Calculated properties

formula, symmetry, functional, remark, V/N [Å^3/atom], measured
C14 ScMn₂, No. 194, PBEsol, -, 13, -
Eu2 O6 S1, No. 15, r2SCAN+D3, -, 12, volume 12.36 Å³/atom (diffraction)
1T-ZrS₂, -, "PET-MAD (a learned potential that was trained on r2SCAN), at its own relaxed structure and not DFT's", -, 24, -
Dy4 Ga1 S9 Sb1, No. 41, HSEsol, -, 21, "volume 21.73 Å³/atom (293 K, diffraction)"
Br1 Cd1 Hg1 S1, No. 65, HSE06, -, 29, -
BIBO (BiB₃O₆), -, LDA, -, 11, volume 11.13 Å³/atom (diffraction)
delta-TiH₂, -, r2SCAN, -, 7, volume 7.25 Å³/atom (diffraction)
barite-type PbSO₄, -, rev-vdW-DF2, -, 13, -
alpha-Li2IrO3, C2/m, r2SCANh, -, 9, -
CsCl-type PdIn, -, revPBE+D3, -, 17, -
1T-VSe₂, -, PBE, -, 23, -
tetragonal Mn₂Sb, No. 129, r2SCAN+D3, D3 may have made this false, 19, volume 18.17 Å³/atom (diffraction)